1. BaNiWSnO6 (F-43m): PBEsol density 7.870 g cm⁻³, average nearest-neighbor distance 2.117 Å, unit-cell parameter a 7.946 Å, mean bond length between the Ni site and its 6 nearest neighbours 2.044 Å
2. WNbS2Se2 (P3m1): optB88-vdW frequency of the lowest Γ-point optical mode (negative values denote imaginary frequencies) 22.42 cm^-1
3. AgCu2Ge (Pm), uniaxially strained by -4.5% along [010]: PET-OMAD-S (machine-learned potential) mean atomic volume 13.9 Å^3/atom
4. HfSnSi2O8 (P2): r²SCAN E_form -2.71 eV/atom
5. Zn6As3P (R-3m): PET-MAD-S 1.6 (machine-learned potential) E_form -0.07 eV/atom
6. TiIr3Si3Ge (Pm): SevenNet-0 (machine-learned potential) (remark: doubtful: it relaxed to a cell whose proportions differ from the given one's by over 8%) Hill-averaged shear modulus GH 26.12 GPa, Young's modulus (Voigt–Reuss–Hill average) 72.27 GPa
7. h-BN (P63/mmc), +3.6% uniaxial strain along [1-100]: GFN1-xTB (tight binding) mean atomic volume 9.4 Å^3/atom; vs measured: unstrained BN (P63/mmc): volume = 9.04 Å³/atom (diffraction)
8. Co3Ge2 (P-6m2), uniaxially strained by -0.75% along [0001]: LDA net magnetic moment μ 0.30 Bohr magnetons per atom